{"compound": "K4(O2)Cl2", "space_group": "I4/mmm, tetragonal", "method": "r2SCAN+rVV10", "enthalpy of formation [eV per atom]": -1.70}
{"compound": "LaReN2", "space_group": "I-42d, tetragonal", "method": "r²SCAN", "net spin moment [μ_B/atom]": 0.00}
{"compound": "Ag2HgGeTe4", "space_group": "I-4, tetragonal", "system": "(123) surface", "method": "r2SCAN+rVV10", "remark": "may be polar", "specific surface energy [J m-2]": 0.42}
{"compound": "NbMoGa8", "space_group": "Pm-3m", "method": "r²SCAN", "enthalpy of formation [eV per atom]": -0.09}
{"compound": "wurtzite-derived Mg2SbN3", "system": "(100) surface", "method": "r2SCAN+rVV10", "VBM depth below vacuum [eV]": 5.07}
{"compound": "Bi2TeSe2", "space_group": "P-3m1, trigonal", "system": "carriers: holes", "method": "a model fitted to full electron-phonon transport (PBEsol, on bands fitted to HSE06's, with spin-orbit coupling)", "p-type PF_max (averaged over directions, model fitted to full electron-phonon matrix elements) [μW/(cm K²)]": 7.1}
{"compound": "K2MgH4", "space_group": "I4/mmm, tetragonal", "measured": "volume = 15.82 Å³/atom (diffraction)", "method": "HSE", "cell volume per atom [Å^3/atom]": 15.7}
{"compound": "NaPtH3", "space_group": "Cmcm, orthorhombic", "method": "r²SCAN", "calculated density [g/cm3]": 7.14, "cohesive energy per atom [eV per atom]": 3.00, "N(EF) [per eV per atom]": 0.089}